How well do first-principles methods describe LiCa2Ge3 (Pnnm)?

### Volume
| source | value | notes |
|---|---|---|
| DFT-r2SCAN | 22.32 Å³/atom | calculated |
| DFT-PBEsol | 21.75 Å³/atom | calculated |
| experiment | 22.54 Å³/atom | diffraction |